[r²SCANh] BeZn5Te6 [P3m1]: computed lowest direct band-gap energy E_dir = 2.565 eV
[rVV10] BiSbSe3 [Pmn21]: computed lowest direct band-gap energy E_dir = 0.780 eV
[r²SCAN] Ba2LuPO6 [Fm-3m]: computed lowest direct band-gap energy E_dir = 5.206 eV
[optB88-vdW] cinnabar-type HgTe, shear strain of +1.2% between the [11-20] and [0001] directions: computed lowest direct band-gap energy E_dir = 0.542 eV [experimental value: unstrained HgTe (F-43m): band gap 0.0 eV (300 K)]
[GGA-PBEsol] MgO [F-43m]: computed lowest direct band-gap energy E_dir = 3.510 eV [experimental value: MgO (rock-salt, Fm-3m): band gap 7.8 eV (approximate)]
[r²SCAN] Ba2SiO4 [I4/mmm]: computed lowest direct band-gap energy E_dir = 3.694 eV
[GGA-PBEsol] B1 ZnO, +0.75% axial strain in the [001] direction: computed lowest direct band-gap energy E_dir = 2.271 eV [experimental value: unstrained ZnO (P63mc): band gap 3.4 eV (298 K)]
[DD-RSH-CAM] In2CN2O2 [P63/mmc]: computed lowest direct band-gap energy E_dir = 4.229 eV
[HSE] In5N4Sb [I-4]: computed lowest direct band-gap energy E_dir = 0.174 eV
[DD-r²SCANH] H3SBr [R3m], -1.5% uniaxial strain along [1-100]: computed lowest direct band-gap energy E_dir = 6.952 eV
[HSE] CdLaLuSiO6 [R3], on the lattice of MgLaLuSiO6: computed lowest direct band-gap energy E_dir = 6.530 eV
[SCAN0] rhombohedral BaTiO3 [R3m], at 15 GPa: computed lowest direct band-gap energy E_dir = 4.476 eV [experimental value: BaTiO3 (P4mm) at ambient pressure: smallest direct gap 3.05 eV (298 K, optical absorption)]
[HSE] ordered Ga0.75Al0.25N [Amm2]: computed lowest direct band-gap energy E_dir = 3.518 eV [experimental value: Ga0.75Al0.25N (alloy, P63mc): band gap 3.95 eV (film, 106 nm, 300 K, spectroscopic ellipsometry)]
[HSE] Li2CaSnTe2Se2 [Fmm2]: computed lowest direct band-gap energy E_dir = 1.653 eV
[HSE] Cd2YBiO6 [R3]: computed lowest direct band-gap energy E_dir = 2.575 eV
[HSE] TlNa2CuO2 [I4mm]: computed lowest direct band-gap energy E_dir = 0.764 eV
[HSE] NaICl2 [C2/c]: computed lowest direct band-gap energy E_dir = 2.821 eV
[HSE] hexagonal Na3Sb, at 4 GPa: computed lowest direct band-gap energy E_dir = 1.439 eV [experimental value: Na3Sb (α, P63/mmc) at ambient pressure: band gap 1.1 eV]
[CAM-B3LYP] wurtzite BP [P63mc], -0.8% axial strain in the [11-20] direction: computed lowest direct band-gap energy E_dir = 6.591 eV, ΔE vs. the undeformed cell = 1.137 meV per atom, axial stress under uniaxial loading (tensile positive) = -3.579 GPa [experimental value: BP (F-43m): smallest direct gap 4.25 eV (film, photo- and electroreflectance)]
[HSE] YRhTe [F-43m]: computed lowest direct band-gap energy E_dir = 0.862 eV
[HSE] MgZn2Te3 [Pmn21]: computed lowest direct band-gap energy E_dir = 2.462 eV
[mBJ] ordered GeS1.5Se0.5 [Pm]: computed lowest direct band-gap energy E_dir = 1.075 eV
[HSE] CdHgZnTe3 [Pmm2]: computed lowest direct band-gap energy E_dir = 1.073 eV
[HISS] CsRb2NbSe3Te [Cm], +1% uniaxial strain along [010]: computed lowest direct band-gap energy E_dir = 2.930 eV, ΔE vs. the undeformed cell = 0.171 meV per atom, axial stress under uniaxial loading (tensile positive) = 0.137 GPa